At the PBE level, ZrSiC2 in P63mc, #186 shows an atomic volume of 13 Å³ per atom.
At the PBE level, AlSc5N6 in C2/m, #12 shows a ΔE_f of -1.7 eV per atom.
According to CHGNet 0.3.0+D3(BJ) (machine-learned potential), Mg3Zn5O8 in Imm2 (+0.75% biaxial strain in the (010) plane) has a strain energy of 0.710 meV/atom and an average in-plane stress (σ_xx + σ_yy)/2 (tensile > 0) of 1.133 GPa.
At the LDA level, SnS2 in P63/mmc (remark: doubtful) shows an average DOS within approximately ±0.2 eV of the Fermi level of 0.292 states/eV per atom.
At the PET-OMat-S (machine-learned potential) level, CaSi6 in Cmcm (remark: without LO-TO splitting) shows a maximum zone-center phonon frequency (no LO-TO splitting) of 442 cm⁻¹.
According to MACE-MPA-0 (machine-learned potential), RbLaAu4O8 in I-4 (remark: without LO-TO splitting) has a maximum zone-center phonon frequency (no LO-TO splitting) of 594 cm⁻¹.
At the PET-OMat-S (machine-learned potential) level, MoIrO5 in Amm2, #38 (-2.4% equibiaxial strain in (001)) shows a strain energy of 26.00 meV/atom and an average in-plane stress (σ_xx + σ_yy)/2 (tensile > 0) of -13.65 GPa.
At the SevenNet-0 (machine-learned potential) level, ordered Hf0.5Zr0.5GeO4 in I-4, #82 (+2% equibiaxial strain in (001), other strain components zero) shows a strain energy of 13.24 meV/atom and an average in-plane stress (σ_xx + σ_yy)/2 (tensile > 0) of 9.579 GPa.
At the PBEsol level, Hf3Si3N8 in P-6, #174 (remark: doubtful) shows a hole effective mass (harmonic mean over directions) of 4.372 m₀.
At the PBE level, MoRe in R-3m (on the lattice of MoMn) shows a calculated bandgap of 0.0 eV. Experiment gives unstrained MoRe (phase not stated) a band gap of 0 eV (a metal, no gap).
At the PBE level, Bi2Y in Cmce, #64 (strained +3.6% in shear between [001] and [100]) shows a mean nearest-neighbor separation of 3.186 Å, a shortest Y–X distance (X in the first shell) of 3.232 Å and a maximum first-shell bond length around yttrium of 3.506 Å.
At the LDA level, Ni6MoNb in P-6m2, #187 shows an atomic volume of 11 Å³ per atom.
At the rigid-ion Morse (force field) level, theta-Al2O3 (-2% axial strain in the [001] direction) shows an atomic volume of 9 Å³ per atom. In experiments on unstrained Al2O3 (C2/m), the volume is 9.37 Å³/atom (diffraction).
At the PBEsol level, W3NbO8 in C222, #21 shows an average DOS within approximately ±0.4 eV of the Fermi level of 0.261 states/eV per atom.
According to r²SCAN, ordered Si2.5Ge0.5C2 in I-4m2, #119 (+0.5% axial strain in the [001] direction) has a lattice parameter a of 3.180 Å, a length of lattice vector c of 23.64 Å, a volumetric mass density of 3.627 g/cc, a mean nearest-neighbor separation of 1.944 Å, a shortest Ge–X distance (X in the first shell) of 2.315 Å and a maximum first-shell bond length around germanium of 2.315 Å.
According to PBE, Zn4RbAs3 in P4/mmm, #123 (+1.5% equibiaxial strain in (001)) has a lowest ω_opt(Γ) (< 0 if imaginary) of 30.36 cm⁻¹.
At the r²SCAN level, ordered Hf0.5Zr0.5O2 in Pc, #7 (+2.25% strain along the [001] axis, no transverse cell relaxation) shows a calculated bandgap of 4.3 eV.
At the HSE06+D3(BJ) level, ordered Ga0.6Al0.4N in I-4m2, #119 (+2% axial strain in the [100] direction) shows a calculated smallest direct gap of 3.477 eV. As measured, Ga0.6Al0.4N (alloy, wurtzite, P63mc) has a band gap of 4.22 eV (film, 295 K, optical transmission).
According to PBE+D3(BJ), a two-dimensional structure of MgCl2 has an electron affinity (EA) of 2.1 eV.
At the HSE06@PBE level, LiC in Immm shows a calculated bandgap of 4.6 eV.
According to PBEsol, PbBeAs2 in R3m, #160 has a ΔE_f of 0.1 eV per atom.
At the PBE+U level, V4Mn3Fe2O18 in P-1, #2 shows an atomic volume of 11 Å³ per atom.
At the r2SCAN+rVV10 level, SnY2SiO7 in Cm, #8 shows a calculated smallest direct gap of 4.512 eV.
At the LAK level, V4CN3 in P3m1, #156 (-2.25% axial strain in the [11-20] direction) shows an average DOS within approximately ±0.2 eV of the Fermi level of 0.581 states/eV per atom.
According to PBE, ordered Ta0.2Nb0.8N in R-3m, #166 has a ΔE_f of -1.0 eV per atom.
At the PBEsol level, W2CrO9 in P-3m1 shows an atomic volume of 13 Å³ per atom.
At the PET-OMat-S (machine-learned potential) level, Sn6AgCoAu4 in P3m1, #156 shows an atomic volume of 23 Å³ per atom.
According to SevenNet-l3i5+D3(BJ) (machine-learned potential), Ge3As4 in I-43d, #220 (+1.6% equibiaxial strain in (001), other strain components zero) has a lowest ω_opt(Γ) (< 0 if imaginary) of 32.16 cm⁻¹.
According to PET-MAD-S 1.6 (machine-learned potential), ordered Sc0.8Al0.2N in R-3m, #166 (+2.4% strain along the [0001] axis, no transverse cell relaxation) has a strain energy of 8.684 meV/atom and a tension-positive uniaxial stress of 10.72 GPa.
According to r²SCAN, VTiC2 in R-3m, #166 (-2% equibiaxial strain in (11-20)) has a length of lattice vector c of 14.41 Å, a volumetric mass density of 5.531 g/cc, a mean nearest-neighbor separation of 2.062 Å, a shortest Ti–X distance (X in the first shell) of 2.103 Å, a maximum first-shell bond length around titanium of 2.133 Å and a (11-20) out-of-plane strain of 1.091 %.
At the PBEsol level, CrTaCN in P3m1, #156 (at the lattice parameters of TaMoCN) shows an average DOS within approximately ±0.2 eV of the Fermi level of 0.506 states/eV per atom and a mean Fermi velocity ⟨v_F⟩ of 2.295 10⁵ m/s.
At the SevenNet-0 (machine-learned potential) level, ordered Si0.5Ge0.125Sn0.375 in Cm, #8 (remark: doubtful: it relaxed to a cell whose proportions differ from the given one's by over 8%) shows an atomic volume of 26 Å³ per atom.